DFT results

NbMo₃Se₆Te₂ (space group P3m1, No. 156) (external pressure of 6 GPa) was studied in r2SCAN, where its density of states within about 0.4 eV of the Fermi level equals 0.280 states/eV per atom.
CuGe2SeTe2 (space group Imm2) was studied in PET-OMat-S (machine-learned potential), where its bulk modulus equals 30 GPa.
Y₃Pt₄As₄ (space group Immm, No. 71) was studied in optB88-vdW (remark: doubtful: it includes the strain energy of another functional's geometry), where its energy of formation equals -0.93 eV/atom.
Within EAM (force field), Ti₁₀PdPt (space group C2/m, No. 12) is found to have a volume of 17.4 Å³/atom.
CsCl-type LaIn was studied in BEEF-vdW, where its bulk modulus equals 47 GPa.
Within HSE06, NaGaTe₂ (space group Cccm, No. 66) is found to have a calculated smallest direct gap of 1.317 eV.
Within HSE12s, MnPdP (space group P-62m) (spins parallel) is found to have a density of states within about 0.2 eV of the Fermi level of 0.185 states/eV per atom, a spin polarisation near the Fermi level of 76.97 % and a largest spin moment on one atom of 4.149 μB.
double perovskite Cs₂NaInCl₆ was studied in PBEsol, where its volume equals 28.9 Å³/atom.
Co2Pt5Ni5 (space group C2/m) was studied in PBEsol+DMFT, where its largest lasting moment of a d shell in the paramagnet equals 1.383 μB, its largest instantaneous moment of a d shell equals 1.831 μB and its mass enhancement of the quasiparticles equals 2.420.
D024 TiPt₃ (space group P6₃/mmc, No. 194) (+1% isotropic strain within the (0001) plane) was studied in PBEsol, where its energy relative to the unstrained cell equals 3.989 meV/atom and its mean in-plane stress, positive in tension equals 4.613 GPa.
Within PBEsol+DMFT, L21 NbCo₂Al (external pressure of 2 GPa) is found to have a calculated band gap of 0.00 eV.
cubic Hf₃N₄ (-1.5% isotropic strain within the (110) plane) was studied in PBEsol, where its volume equals 10.3 Å³/atom. Experiment gives unstrained Hf3N4 (I-43d) a volume of 10.75 Å³/atom (diffraction).